{"formula": "Ti5Ge3", "sg": "Fmmm", "case": "neutral Ti vacancy (14-fold site), Ti-rich limit, 32-atom supercell", "xc": "DFT (PBEsol)", "defect formation energy [eV]": 2.58}
{"formula": "Pt2Ni3B2", "sg": "C2/m", "case": "(110) facet, 8.4 Å thick", "xc": "r2SCAN+rVV10", "density of states within about 0.2 eV of the Fermi level [states/eV per atom]": 0.584}
{"formula": "Ba3SrNb2O9", "sg": "P-3m1", "case": "Re substituting for Nb, 25% Re", "xc": "DFT (PBEsol)", "remark": "doubtful: differences from other cells or methods may come from unequal k-meshes, smearings or other settings", "largest spin moment on one atom [μB]": 0.846}
{"formula": "GeSi5", "sg": "C222", "case": "neutral Si vacancy (site 1 of 7), Si-rich limit, 48-atom supercell", "xc": "HSE06 hybrid DFT", "remark": "doubtful: it includes the strain energy of another functional's geometry", "defect formation energy [eV]": 4.32}
{"formula": "ScInN2", "sg": "Pmc21", "case": "(010) facet, 18.3 Å thick", "xc": "HISS", "calculated smallest direct gap [eV]": 3.282}
{"formula": "Na2ScTlCl6", "sg": "R3", "case": "neutral Sc-on-Tl antisite, 40-atom cell, from the pure elements", "xc": "DFT (PBEsol)", "defect formation energy [eV]": 0.27}
{"formula": "Nb2WMo", "sg": "P4/mmm", "case": "(110) surface, 9.0 Å film", "xc": "DFT (PBEsol)", "work function [eV]": 4.60}
{"formula": "Nb4W2Mo3", "sg": "P-3m1", "xc": "HSE06 hybrid DFT", "remark": "doubtful: it includes the strain energy of another functional's geometry", "energy of formation [eV/atom]": -0.10}
{"formula": "Cu3Sn", "sg": "P63/mmc", "lab value": "Cu3Sn (Cmcm): volume = 14.28 Å³/atom (293 K, diffraction)", "xc": "r2SCAN meta-GGA", "volume [Å³/atom]": 14.1}
{"formula": "PbCdOCl2", "sg": "P21/c", "xc": "r2SCAN meta-GGA", "energy of formation [eV/atom]": -1.39}
{"formula": "CuAgB2F10", "sg": "P4", "xc": "DFT (PBEsol)", "volume [Å³/atom]": 12.0}
{"formula": "rocksalt GaN", "case": "Al substituting for Ga, dopant: Al, 6.25%", "lab value": "undoped GaN (hexagonal): band gap = 3.4 eV (298 K, direct, approximate)", "xc": "GW (G0W0 from r2SCAN)", "calculated widest gap near the Fermi level [eV]": 1.906, "calculated gap between filled and empty levels [eV]": 1.906}